Formula & Symmetry & Case & Theory & Remark & Result & lab value \\
\hline
1T-titanium diselenide & - & - & r2SCAN+D4, from the optical spectrum & - & plasma energy of the free electrons 1.56 eV & plasma energy 0.992 eV (single crystal, in the basal plane, 300 K, Drude-Lorentz fit to infrared reflectance) \\
SrYCu$_{10}$ & Pmmm, no. 47 & - & r2SCAN, for the best-conducting or the mean polarisation & - & energy of the lowest plasmon for the best-conducting or the mean polarisation 7.52 eV & - \\
CsNO3 & Pmmn & - & r2SCAN's bands fitted to HSE06's (with spin-orbit coupling) & - & band gap of the bands used, in HSE06 with spin-orbit coupling 5.21 eV & - \\
tetradymite-type Bi2Te2Se & R-3m & - & r2SCAN+rVV10 & - & shear modulus 18 GPa; Young's modulus 46 GPa & - \\
HgGaSbTe & R3m, no. 160 & temperature: 300, mass of: Hg, mass: 112.4 & Boltzmann equation in r2SCAN+rVV10, with Hg's mass set to 112.4 & - & mean width of the phonons, as a share of their frequency, at 300 K by the Boltzmann equation in r2SCAN, with one element's mass changed 4.10 %; share of the lattice thermal conductivity that is tunnelling between modes at 300 K by the Boltzmann equation in r2SCAN, with one element's mass changed 3.00 %; share of the heat-carrying phonons' scattering that is by four-phonon collisions at 300 K by the Boltzmann equation in r2SCAN, with one element's mass changed 33.0 %; free path beyond which half of the heat is carried at 300 K by the Boltzmann equation in r2SCAN, with one element's mass changed 15.5 nm & - \\
(201) manganese thiochromite surface & C2/m, no. 12 & - & r2SCAN meta-GGA & - & surface energy 0.7 J/m² & - \\
Sc$_{3}$Ni$_{3}$Al & Cmcm, no. 63 & - & r2SCAN meta-GGA & - & density 4.96 g/cm³; energy above competing phases 29 meV/atom; cohesive energy 4.76 eV/atom; states at Fermi level 0.57 per eV per atom & - \\
K2Cr4O13 & Pc & - & r2SCAN+U & - & net moment 0.0 μB per atom & - \\
CuGaGeTe4 & I-4 & - & r2SCAN with independent particles and HSE06's gap, where absorption reaches 1 per μm & by direct transitions alone, 0.52 eV above the indirect gap & photon energy at which absorption reaches 1 per μm 1.30 eV & - \\
LiGe$_{2}$N$_{3}$ & Cmc2$_{1}$, no. 36 & - & Boltzmann equation in the hybrid HSE06 & - & ratio of the best direction's lattice thermal conductivity to the worst's at 300 K by the Boltzmann equation in HSE06 1.51; lattice thermal conductivity in its worst direction at 300 K by the Boltzmann equation in HSE06 37.64 W/(m K); mean width of the phonons, as a share of their frequency, in HSE06 at 300 K 0.5 %; mean lattice thermal conductivity at 300 K by the Boltzmann equation in HSE06 48.13 W/(m K) & - \\
AuSnTe & Pca2$_{1}$, no. 29 & - & optB86b-vdW & - & volume 26 Å³ per atom & - \\
Ag$_{2}$ZnSiS$_{4}$ & I-42m, no. 121 & temperature: 300 & Boltzmann equation in PET-MAD, on a structure that the potential relaxed and DFT didn't & - & share of the lattice thermal conductivity that is tunnelling between modes at 300 K by the Boltzmann equation in a learned potential 17.22 %; share of the heat-carrying phonons' scattering that is by four-phonon collisions at 300 K by the Boltzmann equation in a learned potential 25.4 %; free path beyond which half of the heat is carried at 300 K by the Boltzmann equation in a learned potential 6.6 nm; lattice thermal conductivity along a at 300 K by the Boltzmann equation in a learned potential 1.09 W/(m K); lattice thermal conductivity along b at 300 K by the Boltzmann equation in a learned potential 1.09 W/(m K); lattice thermal conductivity along c at 300 K by the Boltzmann equation in a learned potential 0.77 W/(m K) & - \\
BaPdIn$_{3}$ & I4mm, no. 107 & - & r2SCAN+rVV10 & - & highest vibration at Γ, without the longitudinal shift 161 cm⁻¹; lowest optical vibration 55 cm⁻¹; frequency of Ba in step with its own copies 82.6 cm⁻¹ & - \\
TiNiIr$_{2}$ & P4/mmm, no. 123 & - & r2SCAN meta-GGA & - & energy of formation -0.7 eV per atom & - \\
Ruddlesden-Popper SrSm$_{2}$Al$_{2}$O$_{7}$ & - & - & r2SCAN meta-GGA & - & volume 11 Å³ per atom & - \\
NdGeSi & Imma & - & r2SCAN meta-GGA & - & density 6.21 g/cm³; energy above competing phases 55 meV/atom; states at Fermi level 0.35 per eV per atom & - \\
CaCuGa4 & Cmcm & - & r2SCAN with the coupling to phonons & - & Sommerfeld coefficient γ in r2SCAN 6.11 mJ/(mol K²) & - \\
columbite-type magnesium metavanadate & - & - & r2SCAN's bands fitted to HSE06's (with spin-orbit coupling) & - & band gap of the bands used, in HSE06 with spin-orbit coupling 3.56 eV & - \\
MnP-type IrSi & Pnma & (010) surface & r2SCAN meta-GGA & - & surface energy 2.0 J/m² & - \\
RbSc$_{3}$Te$_{4}$ & P6$_{3}$/mmc, no. 194 & - & r2SCAN+rVV10 & - & energy of formation -1.4 eV per atom & - \\
CaErTe$_{2}$ & R-3m, no. 166 & - & r2SCAN meta-GGA & - & plasma energy in r2SCAN 4.14 eV; resistivity at 300 K of a square wire 8 nm wide in r2SCAN 50.8 μΩ cm; phonon-limited resistivity at 77 K by Ziman's formula in r2SCAN 6.72 μΩ cm; Drude lifetime of the electrons at 300 K in r2SCAN 9.0 fs; rise of the phonon-limited resistivity with temperature at 300 K in r2SCAN 0.344 % per K; ratio of the highest to the lowest resistivity by direction in r2SCAN 1.44 & - \\
Li$_{4}$MnGeO$_{6}$ & C2, no. 5 & - & r2SCAN+U & - & energy of formation -2.2 eV per atom & - \\
Ba3LaO4 & C2/m & - & r2SCAN meta-GGA & - & resistivity at 300 K of a square wire 8 nm wide in r2SCAN, with any correction for spin-orbit coupling 58.9 μΩ cm; Drude lifetime of the electrons at 300 K in r2SCAN, with any correction for spin-orbit coupling 11.9 fs; phonon-limited resistivity at 77 K by Ziman's formula in r2SCAN, with any correction for spin-orbit coupling 4.10 μΩ cm; plasma energy in r2SCAN, with any correction for spin-orbit coupling 3.52 eV; rise of the phonon-limited resistivity with temperature at 300 K in r2SCAN, with any correction for spin-orbit coupling 0.385 % per K; ratio of the highest to the lowest resistivity by direction 1.19 & - \\
Cu2HgSnSeS3 & Cm & - & HSE06 hybrid DFT & - & volume 22 Å³ per atom & - \\